DFT-HSE06 gives La<sub>4</sub>GdO<sub>7</sub> (R-3m, no. 166) a theoretical smallest direct gap of 0.73 eV.
DFT-HSE06 gives Be<sub>6</sub>ZnC<sub>2</sub>N<sub>2</sub> (R-3m, no. 166) a theoretical smallest direct gap of 3.84 eV.
DFT-r2SCAN predicts that ilmenite-type ZnSnO<sub>3</sub> (R-3, no. 148) has a theoretical smallest direct gap of 2.27 eV. In experiments on it, the band gap is 3.7 eV (powder, optical absorption).
r2SCAN+rVV10 predicts that Gd3O4 (Pnma) has a theoretical smallest direct gap of 1.07 eV.